## Pd₆SbSc [P4/mmm], +2.4% biaxial strain in the (100) plane
DFT (PBEsol) results
calculated energy gap: 0.0 eV

## Cr3Pd [Pm-3n]
SCAN+rVV10 results
calculated energy gap: 0.0 eV

## Al₅CuFeLa [Imm2], +6.75% shear strain between [001] and [010]
SCAN results
calculated energy gap: 0.0 eV

## Sn3Ge7 [I-4m2]
OFR2 results
calculated energy gap: 0.0 eV

## c-BP
WC results
calculated energy gap: 1.2 eV
experiment: band gap 2.0 eV (298 K)

## Nb₂V₉ [C2/m], at 3 GPa
r2SCAN meta-GGA results
calculated energy gap: 0.0 eV

## Ge₆Se₅ [C2/m]
DFT (PBEsol) results
calculated energy gap: 0.0 eV

## Hg₂Mg₂S₅Sn [R3m], at 8 GPa
HSE06 hybrid DFT results
calculated energy gap: 0.0 eV

## MnP-type MoAs [Pnma], -1% biaxial strain in the (001) plane
HSE06 hybrid DFT results
calculated energy gap: 0.0 eV

## Cl₂CrO₂ [P2₁], at 0.5 GPa
LC-ωPBE results
calculated energy gap: 9.0 eV

## HgMgTe₂ [Aem2]
r2SCAN meta-GGA results
calculated energy gap: 1.1 eV

## NbS₃Se₅W₃ [P3m1], +2% biaxial strain in the (0001) plane
HSE06+D3(BJ) results
calculated energy gap: 0.0 eV

## BaIn₂O₄ [R-3m]
r2SCAN+rVV10 results
calculated energy gap: 1.3 eV
experiment: BaIn2O4 (monoclinic, P21/c): band gap 2.8 eV (powder, diffuse reflectance)

## SnHf2S5Te [P3m1]
HSE06+D3(BJ) results
calculated energy gap: 0.0 eV

## SO2 [Aea2]
DD-PBE0 results
calculated energy gap: 7.2 eV

## MoN₄W [P-6m2], +2% biaxial strain in the (11-20) plane
HSE06 hybrid DFT results
calculated energy gap: 1.4 eV

## wurtz-stannite Cu₂FeSe₄Si
PBEsol+DMFT results
remark: not the ground state
calculated energy gap: 0.9 eV

## Cu2GaMnSe4 [Aem2]
HSE06 hybrid DFT results
remark: not the ground state
calculated energy gap: 0.0 eV

## AgF₂H [P6₃/mmc]
DFT (PBEsol) results
calculated energy gap: 1.4 eV

## FeW3 [Fm-3m]
r2SCAN meta-GGA results
calculated energy gap: 0.0 eV

## Cd₄PbS₅ [R3m]
GW (G0W0 from r2SCAN) results
calculated energy gap: 2.3 eV

## Zn2SnO4 [C2/m]
HSE06 hybrid DFT results
calculated energy gap: 3.0 eV

## O₅TaW [C2/c]
DFT-LDA results
calculated energy gap: 0.0 eV

## BCr [Cmcm], +3% shear strain between [001] and [010]
HSE06 hybrid DFT results
calculated energy gap: 0.0 eV
experiment: unstrained BCr (orthorhombic, Bf type, Cmcm): band gap 0 eV (metallic, no gap)

## Al2SiO5 [Pnnm], at 8 GPa
WC results
calculated energy gap: 5.2 eV
experiment: Al2SiO5 (andalusite, Pnnm) at ambient pressure: band gap 9.2 eV (300 K, normal-incidence specular reflectance)

## NOClF4 [I4cm]
HSE06+D3 results
calculated energy gap: 3.6 eV

## Hg₂P₄PbSi [I-4]
PBE0 results
calculated energy gap: 1.1 eV

## Ba3RuSb2O6 [P-3m1]
PBEsol+SOC results
calculated energy gap: 0.0 eV

## LiAg2TaSe4 [I-4]
HSE06 hybrid DFT results
calculated energy gap: 2.0 eV

## CuScS2 [I-42d]
DFT (PBEsol) results
calculated energy gap: 1.1 eV
experiment: CuScS2 (P3m1): band gap 2.05 eV (powder, diffuse reflection spectroscopy)

## Mg₃N₂ [R-3c]
r2SCAN meta-GGA results
calculated energy gap: 1.9 eV
experiment: Mg3N2 (Ia-3): band gap 2.8 eV

## CTe₂ [P4₂/mnm]
DD-r2SCANH results
calculated energy gap: 2.3 eV